{"compound": "Ba5P3", "space_group": "P6_3/mcm", "method": "r2SCAN+rVV10", "formation energy [eV/atom]": -1.19}
{"compound": "Er2Mg", "space_group": "I4/mmm", "method": "r²SCAN", "formation energy [eV/atom]": -0.04}
{"compound": "CoAuZn6", "space_group": "P-1", "method": "r²SCAN", "formation energy [eV/atom]": -0.05}
{"compound": "sodium hexatitanate (Na2Ti6O13)", "space_group": "C2/m", "lab value": "formation enthalpy = -6320 kJ/mol, or -3.12 eV/atom (powder, 298.15 K, hydrofluoric acid solution calorimetry)", "method": "r2SCAN0", "formation energy [eV/atom]": -3.21}
{"compound": "ErMg", "space_group": "Pm-3m", "method": "r²SCAN", "formation energy [eV/atom]": -0.07}
{"compound": "Sm3DyN4", "space_group": "Pm-3m", "method": "r²SCAN", "formation energy [eV/atom]": -1.79}
{"compound": "Ba4RhCl3", "space_group": "P2/c", "method": "r2SCAN+rVV10", "formation energy [eV/atom]": -1.75}
{"compound": "AuCd-type MoPt", "method": "r2SCAN0", "formation energy [eV/atom]": -0.37}
{"compound": "Ca8AgZn2", "space_group": "C2/m", "method": "r²SCAN", "formation energy [eV/atom]": -0.12}
{"compound": "L12 ScPt3", "space_group": "Pm-3m", "lab value": "formation enthalpy = -380 kJ/mol", "method": "PBE0", "formation energy [eV/atom]": -1.18}
{"compound": "Cs4U3S10", "space_group": "Cmcm", "method": "r2SCAN+rVV10", "formation energy [eV/atom]": -1.60}
{"compound": "Zn0.875Ru0.125O", "space_group": "P63mc", "system": "random alloy", "method": "r²SCAN", "formation energy [eV/atom]": -1.40}
{"compound": "CsUS2", "space_group": "R-3m", "method": "r2SCAN+rVV10", "formation energy [eV/atom]": -1.77}
{"compound": "Sm2BiHO", "space_group": "I-4m2", "method": "r²SCAN", "formation energy [eV/atom]": -1.91}
{"compound": "Cs8Au3Br4", "space_group": "C2/m", "method": "r2SCAN+rVV10", "formation energy [eV/atom]": -1.15}
{"compound": "Cu2Sb", "space_group": "P4/nmm", "lab value": "formation enthalpy = -2.75 kcal/mol", "method": "GGA-PBEsol", "formation energy [eV/atom]": 0.01}
{"compound": "GaV4S8", "space_group": "F-43m", "method": "r2SCAN0", "formation energy [eV/atom]": -1.40}
{"compound": "monoclinic bismuth manganite", "space_group": "C2/c", "method": "HSE06, corrected for spin-orbit coupling", "formation energy [eV/atom]": -1.38}
{"compound": "PbAu3O6", "space_group": "C2/m", "method": "r²SCAN", "formation energy [eV/atom]": -0.40}
{"compound": "full-Heusler Ni2HfSn", "space_group": "Fm-3m", "method": "MS2", "formation energy [eV/atom]": -0.50}
{"compound": "Ba2PtAl", "space_group": "R3m", "method": "r2SCAN+rVV10", "formation energy [eV/atom]": -0.64}
{"compound": "Ca6ON2F3", "space_group": "C2/m", "method": "r²SCAN", "formation energy [eV/atom]": -2.50}
{"compound": "Rb6Co3Cl14", "space_group": "P1", "method": "r2SCAN+U+rVV10", "formation energy [eV/atom]": -1.57}
{"compound": "ErPdSb", "space_group": "F-43m", "method": "r2SCAN0", "formation energy [eV/atom]": -1.45}